compound	symmetry	system	functional	remark	result	experiment
Sc2InAl3N6	P-3m1	ε_biax = -0.8% in the (0001) plane	DFT-PBEsol	without LO-TO splitting	maximum zone-center phonon frequency (no LO-TO splitting) 745 1/cm	-
AlB3N4	Cm	+1.6% strain applied along the [100] axis	vdW-DF-C09	-	computed bandgap 2.43 eV	-
ZrNbSe4	I-4m2	-1.5% strain applied along the [001] axis	DFT-PBEsol	-	volume 22.4 Å³/atom	-
CaBeZn2O4	I-42m	-	WC	doubtful: it includes the strain energy of another functional's geometry	formation enthalpy -2.12 eV atom⁻¹	-
Mg5Co	P4/mmm	-	DFT-HSE06	-	electronic density of states near the Fermi level (within about 0.2 eV) 0.302 states/eV per atom	-
W5Al	Cmmm	-	DFT-r2SCAN	-	volume 15.7 Å³/atom	-
scheelite-type CaMoO4	I41/a	+1% strain applied along the [001] axis	DFT-r2SCAN	-	volume 13.0 Å³/atom	unstrained CaMoO4 (I41/a): volume = 12.98 Å³/atom (diffraction)
In2B2P3As	P-4m2	-	HSE12s	-	polycrystalline shear modulus in the Voigt-Reuss-Hill approximation 51.44 GPa; Hill-averaged Young's modulus 132.1 GPa; C11 180.8 GPa; C12 43.10 GPa; C13 66.93 GPa; C33 207.0 GPa	-